Simulation summary

zinc-blende InP (space group F-43m), (110) surface, 8.2 Å film
functional: PBE+D3
ionization potential: 5.15 eV
measured: ionisation energy 5.69 eV ((110) face, photoelectric threshold)

InGa2Al2P5 (space group R3m), (11-20) surface, 3.9 Å film
functional: DFT-PBEsol
ionization potential: 5.74 eV

rock salt BaSe (0 0 1) (space group Fm3̄m), 13.1 Å thick film
functional: HSE06+D3(BJ)
ionization potential: 4.79 eV
measured: BaSe (cubic, Fm-3m): ionisation energy 4.7 eV (298 K, photoelectric threshold)

Bi₆SSe₃Te₅, two-dimensional crystal
functional: PBEsol+D3(BJ)
remark: doubtful
ionization potential: 5.94 eV